compound & symmetry & system & expt. & method & remark & result \\
\hline
Hf1 Pt1 Si1 & Pnma, no. 62 & - & volume = 15.91 Å³/atom (diffraction) & r2SCAN & - & V/N 16 Å³ per atom \\
Mn3NiAs & P4/mmm & - & - & PET-OMat-S (machine-learned potential) & not the ground state & C11 242.7 GPa; C12 -1.93 GPa; C13 17.45 GPa; C33 252.6 GPa; C44 -1.51 GPa \\
SnPb4SSe4 & I4mm & +0.5% uniaxial strain along [100] & - & rev-vdW-DF2 & - & V/N 28 Å³ per atom \\
Pb2 Se1 Te1 & P3m1, no. 156 & - & PbSe0.5Te0.5 (alloy, Fm-3m): band gap = 0.3 eV (300 K, optical gap) & HSE06 & - & calculated minimum direct band gap 1.308 eV \\